Computed values

Calculations on the MoSi2-type Hf2Cu(001) surface in I4/mmm (22.0 Å thick) with PBEsol yield a DOS within ~0.2 eV of E_F of 1.107 states/eV per atom.

Calculations on trigonal AlBP2 in P3m1 with PET-OMat-S (machine-learned potential) yield an average volume per atom of 16.1 A^3/atom.

Calculations on monoclinic Fe3Co2Pt in P2/m with BLYP yield a DOS within ~0.4 eV of E_F of 1.020 states/eV per atom, a spin polarisation of the electronic states near the Fermi level of -63.09 % and a maximum spin magnetic moment on a single atom of 2.770 μ_B.

With PBE+D3(BJ), we obtain for monoclinic TiSn3Se8 in P2/m a computed energy gap of 0.00 eV.

With PBEsol, we obtain for the monoclinic FeNiB2(010) surface in P21/m (6.0 Å thick) a work function of 5.34 eV.

With PBEsol, we obtain for the trigonal PtNi2(10-11) surface in P-3m1 (10.7 Å thick) a specific surface energy of 2.37 J/m2.

Calculations on the orthorhombic In3P2As(010) surface in Imm2 (12.6 Å thick) with PW91 (remark: doubtful: it includes the strain energy of another functional's geometry) yield a specific surface energy of 0.63 J/m2.

With PBEsol, we obtain for GaIn2P2As in Cm a harmonic mean of the directional hole effective masses of 0.084 mₑ, a modulus of rigidity (Hill average) of 34.65 GPa, a Young's modulus (Voigt–Reuss–Hill average) of 88.73 GPa, an ω_max(Γ) of the simulation cell of 334.4 cm^-1, a ν_H of 0.280 and an empirical-model Hv of 5.233 GPa.

With B3LYP, we obtain for orthorhombic ordered Hf0.25Zr0.75O2 in Immm a computed energy gap of 5.53 eV.

With RPBE, we obtain for orthorhombic MoPtNi in Imm2 a DOS within ~0.2 eV of E_F of 0.669 states/eV per atom and a mean Fermi velocity ⟨v_F⟩ of 4.218 10⁵ m/s.

With PBEsol, we obtain for the (001) surface of β-RuP4 in P-1 (4.7 Å film) a mean distance to the closest neighbouring atom of 2.222 Å, a separation of the film's two opposite outermost atomic planes of 4.020 Å and a minimum nearest-neighbour distance of 2.191 Å.

With PBE, we obtain for the orthorhombic CoNiSi2(100) surface in Pmn21 (4.8 Å thick) a specific surface energy of 1.95 J/m2.

Calculations on monoclinic Sn2GeN4 in P21/m with r2SCAN yield an E_form of 0.12 eV/atom.

With PBE, we obtain for the (10-10) surface of Sc5AlN6 in P31m (5.4 Å film) an IP of 3.02 eV.

With PBEsol, we obtain for a neutral Si vacancy (next to 4 Si and 4 Ti) in ZrTi3Si8 in Amm2 (36-atom cell, from the pure elements) an E_f of 1.54 eV.

With LDA, we obtain for ilmenite CdTiO3 in R-3 an E_form of -2.55 eV/atom. Experimentally, CdTiO3 (R-3) has a formation enthalpy of -1231 kJ/mol, or -2.551 eV/atom (298 K, Barin's thermochemical tables).

With LDA, we obtain for a (111) thin film of CoSi2 (thickness ≈ 12 Å, V substituted for the outermost Si) a computed energy gap of 0.00 eV.

With MACE-MPA-0 (machine-learned potential), we obtain for GeSiN2O in Cm an E_form of -1.18 eV/atom.

Calculations on orthorhombic Ag4In7Bi in Amm2 with MACE-MPA-0 (machine-learned potential) yield a modulus of rigidity (Hill average) of 8.54 GPa, a Young's modulus (Voigt–Reuss–Hill average) of 24.10 GPa and a ν_H of 0.411.

With PBEsol, we obtain for a S_i^0 center in pyrite-type CuS2 (24-site supercell) a DOS within ~0.4 eV of E_F of 0.425 states/eV per atom.

With WC, we obtain for MgSiO3 in C2/m (remark: doubtful: it includes the strain energy of another functional's geometry) an E_form of -2.81 eV/atom. Experiment gives MgSiO3 (enstatite, Pbca) a formation enthalpy of -1550 kJ/mol (298 K).

With PET-OMat-S (machine-learned potential), we obtain for Li6VBr8 in Fm-3m an E_form of -1.52 eV/atom.

With Stillinger-Weber (force field), we obtain for Cd3SSeTe in Imm2 an average volume per atom of 28.6 A^3/atom.

With r²SCAN+D3(BJ), we obtain for a 2D slab of tetragonal LaOBiS2 (layer number N = 1) an electron affinity (EA) of 4.15 eV.

Calculations on a neutral Zr-on-Hg antisite in Zr4CuHg in P4/mmm (24-atom cell) with PBE yield a DOS within ~0.4 eV of E_F of 0.937 states/eV per atom.

Calculations on trigonal AuYS2 in P3m1 with PBE yield an average volume per atom of 24.7 A^3/atom.

Calculations on the (100) surface of In2SbAs in P-4m2 (6.8 Å film) with PBE yield a specific surface energy of 0.41 J/m2.

With r2SCAN, we obtain for the rhombohedral Zr2CN(11-20) surface in R-3m (6.5 Å thick) a computed energy gap of 0.00 eV.

Calculations on Sb substituting for Se (site 1 of 3) in SnPtSSe3 in P3m1 (1 in 12) with PET-MAD-S 1.6 (machine-learned potential) (remark: doubtful: it includes the strain energy of another functional's geometry) yield a substitution energy E_sub of 0.58 eV.

Calculations on a Ga_Si center in monoclinic GeSiC in C2/m (25% Ga-doped) with PBE yield a DOS within ~0.4 eV of E_F of 0.083 states/eV per atom.

With PBE, we obtain for a (010) thin film of NbWO4 (~11 Å thick ({110} of the parent tetragonal lattice)) a work function of 4.65 eV.

With PBE, we obtain for a V_Mg^0 center (site 1 of 2) in orthorhombic ordered Mg0.75Zn0.25O in Cmmm (32-site supercell) a net spin magnetisation per cell of 2 μ_B and a maximum spin magnetic moment on a single atom of 0.165 μ_B.